Calculated properties

According to PET-OMAD-S (machine-learned potential), Ba2 Ga1 O6 Ta1 (space group P4/mmm) has a volume of 13 Å³/atom.
At the LDA level, As2 Mo1 Ta1 (space group Imm2) shows a density of states within about 0.2 eV of the Fermi level of 0.356 states/eV per atom, a mean Fermi velocity of 4.756 10⁵ m/s, a shear modulus (Hill average) of 107.8 GPa, a Young's modulus (Hill average) of 275.3 GPa, a Poisson's ratio (Hill average) of 0.277 and a longitudinal speed of sound in a polycrystal of 5.641 km/s.
According to HSE06, Mo1 Nb3 W4 (space group Cm) (+0.75% biaxial strain in the (001) plane) has a density of states within about 0.2 eV of the Fermi level of 0.420 states/eV per atom, an energy relative to the unstrained cell of 2.140 meV/atom and a mean in-plane stress, positive in tension of 2.758 GPa.
According to vdW-DF3-opt2, alpha-CO (space group P213) (at 0.5 GPa) (remark: without LO-TO splitting) has a top optical phonon of 2117 cm-1. Experimentally, CO (P213) at ambient pressure has a highest zone-centre phonon of 2139 cm⁻¹ (Raman scattering).
At the HSE06 level, As1 Br1 Cl5 Mg1 Rb1 (space group P1) shows a mean distance from Br to its 2 nearest neighbours of 2.672 Å.
At the HLE16 level, Cu2 Li1 S3 Se1 V1 (space group Cm) (remark: doubtful) shows a hole mass (harmonic mean over directions) of 1.097 m_e.
At the rMS-RPBEl level, Mo2 Ta3 (space group R-3m) shows a density of states within about 0.2 eV of the Fermi level of 0.726 states/eV per atom.
According to r2SCAN, Ge2 Na5 (space group R-3m) has a volume of 23 Å³/atom.
According to PET-OMat-S (machine-learned potential), C1 Si5 Y8 (space group I-4) (-1.2% biaxial strain in the (001) plane) has an energy relative to the unstrained cell of 3.594 meV/atom and a mean in-plane stress, positive in tension of -2.140 GPa.
At the HISS level, InTe-II (-1% uniaxial strain along [111]) (remark: without LO-TO splitting) shows a top optical phonon of 77 cm-1.
According to MACE-MPA-0 (machine-learned potential), Mo5WPt2 (space group C2/m) has an energy of formation of 0.0 eV/atom.
At the mBEEF level, As1 Zn1 (space group P-1) shows a density of states within about 0.2 eV of the Fermi level of 0.044 states/eV per atom.
At the PBEsol level, Cd2 In1 O8 Sc3 (space group R-3m) shows a volume of 13 Å³/atom.
According to HSEsol, omega-phase Nb (+1.5% uniaxial strain along [1-100]) (remark: without LO-TO splitting) has a top optical phonon of 206 cm-1.
At the r2SCAN level, Co2ZrGe2 (space group I4/mmm) (+1.6% biaxial strain in the (110) plane) (remark: without LO-TO splitting) shows a top optical phonon of 328 cm-1.
At the r2SCAN+D3(BJ) level, S3 Se1 V1 W1 (space group P3m1) shows a lowest optical phonon at the zone centre (negative if imaginary) of 30.68 cm⁻¹.